cubic mercury telluride in F-43m, cubic by DFT-PBEsol => volume 34.7 Å^3/atom [measured: volume = 33.70 Å³/atom (diffraction)]
Ag-Al compound AgAl3 in Cmmm, orthorhombic by EAM (force field) => volume 16.7 Å^3/atom
rock-salt ZrN in Fm-3m, at 16 GPa by DFT-PBE => volume 11.6 Å^3/atom [measured: ZrN (Fm-3m) at ambient pressure: volume = 11.99 Å³/atom (diffraction)]
Ti-Ta-Nb compound TiTaNb2 in Fm-3m, cubic by PET-MAD-S 1.6 (machine-learned potential) => volume 17.9 Å^3/atom
C15 TaV2, +3% biaxial strain in the (001) plane by DFT (LDA) => volume 14.6 Å^3/atom [measured: unstrained TaV2 (Fd-3m): volume = 15.29 Å³/atom (diffraction)]
ScAlN2 in P-4m2 by DFT-PBEsol => volume 12.3 Å^3/atom
aluminum arsenide (AlAs), +1.5% uniaxial strain along [111] by DFT-PBEsol => volume 23.1 Å^3/atom [measured: unstrained AlAs (F-43m): volume = 22.67 Å³/atom (diffraction)]
B2NP in P3m1, -1.5% biaxial strain in the (0001) plane by PET-OMat-S (machine-learned potential) => volume 8.6 Å^3/atom
Au-Pd-In compound AuPd2In in P-3m1, trigonal by DFT-PBE => volume 17.7 Å^3/atom
AlBaGeH in P3m1, trigonal, +2% biaxial strain in the (0001) plane by DFT-r2SCAN => volume 22.1 Å^3/atom [measured: unstrained AlBaGeH (P3m1): volume = 21.32 Å³/atom (300 K, diffraction)]
As2Ga2InSb in I-4m2, tetragonal by DFT-r2SCAN => volume 26.7 Å^3/atom
germanium (Ge), at 3 GPa by GFN1-xTB (tight binding) => volume 23.5 Å^3/atom [measured: Ge (Fd-3m) at ambient pressure: volume = 22.63 Å³/atom (298 K, diffraction)]
δ-titanium hydride in Fm-3m, cubic, -4.5% biaxial strain in the (001) plane by MACE-MPA-0 (machine-learned potential) => volume 6.8 Å^3/atom [measured: unstrained TiH2 (Fm-3m): volume = 7.42 Å³/atom (diffraction)]
rutile germanium dioxide, at 1.5 GPa by rigid-ion Morse (force field) => volume 9.4 Å^3/atom [measured: GeO2 (P42/mnm) at ambient pressure: volume = 9.20 Å³/atom (diffraction)]
ordered Ta0.5Nb0.5C in P4/mmm, tetragonal by DFT-PBE => volume 11.1 Å^3/atom
potassium tetrabromopalladate(II) (K2PdBr4) in P4/mmm, tetragonal, +2% uniaxial strain along [001] by SevenNet-l3i5 (machine-learned potential) => volume 36.6 Å^3/atom [measured: unstrained K2PdBr4 (P4/mmm): volume = 33.79 Å³/atom (diffraction)]
C2Hf2NTi in P-3m1, trigonal by DFT-r2SCAN => volume 11.5 Å^3/atom
Li-Au-Sn compound Li2AuSn in F-43m, cubic, at 8 GPa by DFT-PBEsol => volume 15.1 Å^3/atom [measured: Li2AuSn (F-43m) at ambient pressure: volume = 16.68 Å³/atom (diffraction)]
rock-salt calcium selenide by DFT (LDA) => volume 24.3 Å^3/atom
GaAlSb2 in R-3m by LAK => volume 25.0 Å^3/atom
antifluorite sodium sulfide by DFT-PBEsol => volume 23.0 Å^3/atom [measured: volume = 23.39 Å³/atom (diffraction)]
Al3As2P in P3m1, trigonal, +2% biaxial strain in the (10-10) plane by PET-OMat-S+D3(BJ) (machine-learned potential) => volume 22.5 Å^3/atom
cadmium cyanamide (CdCN2) in R-3m, rhombohedral by DFT-PBEsol => volume 13.1 Å^3/atom [measured: volume = 13.10 Å³/atom (diffraction)]
zinc-blende HgSe in F-43m by rSCAN => volume 29.7 Å^3/atom [measured: volume = 28.15 Å³/atom (diffraction)]
cesium silver bismuth chloride double perovskite in Fm-3m, cubic, at 1 GPa by DFT-PBEsol => volume 29.5 Å^3/atom [measured: Cs2AgBiCl6 (Fm-3m) at ambient pressure: volume = 31.43 Å³/atom (293 K, diffraction)]
zinc-blende Sn0.5Ge0.5, -0.8% biaxial strain in the (001) plane by DFT-PBEsol => volume 28.3 Å^3/atom
Nowotny–Juza CdLiP by rSCAN => volume 18.9 Å^3/atom
silicon carbide (SiC) in P3m1, trigonal, -2% uniaxial strain along [1-100] by PET-OMAD-S (machine-learned potential) => volume 10.6 Å^3/atom [measured: unstrained SiC (R3m): volume = 10.33 Å³/atom (diffraction)]
Ru-Pt compound Ru5Pt in R32, rhombohedral by DFT-r2SCAN => volume 13.8 Å^3/atom
CGe2Si in P-4m2, tetragonal by r2SCAN+rVV10 => volume 16.4 Å^3/atom
delta′-NbN in P63/mmc, at 12 GPa by DFT-r2SCAN => volume 10.3 Å^3/atom [measured: NbN (P63/mmc) at ambient pressure: volume = 10.55 Å³/atom (diffraction)]
CSe3Zn in R-3c, rhombohedral by MACE-MPA-0+D3(BJ) (machine-learned potential) => volume 20.4 Å^3/atom